According to r2SCAN+rVV10, Na2Ca3Al2F14 in I213 has a low-frequency dielectric constant of 7.

According to linear response in r2SCAN, AlLa₃ in Pm3̄m, #221 has an electron-phonon mass enhancement parameter λ at the r2SCAN level of 2.99. In the lab, it shows an electron–phonon coupling constant of 0.88 (single crystal, by McMillan's formula, McMillan equation).

According to r2SCAN, of the electrons alone, at long wavelengths, PbS₃ in P4̄2₁m, #113 has a birefringence Δn of 0.187 and an index of refraction of 3.290.

According to r2SCAN+rVV10, beta-Tl₂TeO₃ has a density of 8.28 g/cm3, a formation energy with respect to competing phases of 16 meV/atom and an E_coh per atom of 3.63 eV per atom.

According to AMSET (r2SCAN's bands fitted to HSE06's, with spin-orbit coupling), InGeSbO₆ in P4₂nm, #102 (temperature: 300, bands: hse06, carriers: holes, doping: 19) has an AMSET-predicted Seebeck coefficient α at n_h = 10¹⁹ cm⁻³ and T = 300 K of 307 μV/K, a p-type PF_max (AMSET, 300 K) of 5.1 μW/(cm K²) and a peak p-type ZT at room temperature with an assumed lattice thermal conductivity of 0.13.

At the HSE06 level, InSbO₄ in Cmmm, #65 shows a computed band gap E_g of 2.5 eV.

At the r²SCAN level, K3(CO3)F in R3m shows a max. k_t² of 4.4 %, a largest d_33 over all crystal orientations of 16.3 pC/N, a maximum longitudinal piezoelectric stress coefficient of 0.33 C m⁻², a maximum longitudinal piezoelectric voltage coefficient of 211.5 mV m/N, a hydrostatic piezoelectric coefficient d_h of 7.6 pC/N and a largest shear component of the piezoelectric tensor d_ij of 16.9 pC/N.

According to DD-RSH-CAM with spin-orbit coupling, InSiHS in P3̄m1, #164 has a computed bandgap difference (lowest direct − fundamental, DD-RSH-CAM) of 0.00 eV.

According to r2SCAN+rVV10, from the Fermi surface, Tl₅Te₃ in I4/mcm, #140 has a mean free-carrier plasma frequency ω_pl of 2.34 eV.

According to r²SCAN, CuY in Cmcm, #63 has a width of the hyperbolic energy window of 0.00 eV, a C* of 13, a L* of 81, a CIELAB a* of 1, a b* (yellowness/blueness) of 13 and a lowest of the three principal plasma energies of 3.36 eV.

According to r²SCAN, Ba3ZrO5 in Immm has a formation energy of -3.2 eV per atom.

At the HSE06 level, Sn₂BaO₅ in Cmmm, #65 shows a formation energy of -1.9 eV per atom.